Compound, Space group, System, Method, Result, experimental value
La2Si2O7, P2_1/m, "substitutional nitrogen on the oxygen site (site 4 of 5), 1/28 substitution", PBEsol, net spin moment of the cell 1 μB; largest spin moment on one atom 0.505 μB, -
Ga2AlAs3, P3m1, -, PBE, lattice constant a 4.072 Å; lattice constant c 9.966 Å, -
antifluorite Li2Se, Fm-3m, -, PBE, lattice constant a 6.006 Å, a = 6.017 Å (295 K)
GaInS3, C2/m, "(110) face, 11.0 Å slab", WC, electron affinity 5.33 eV, -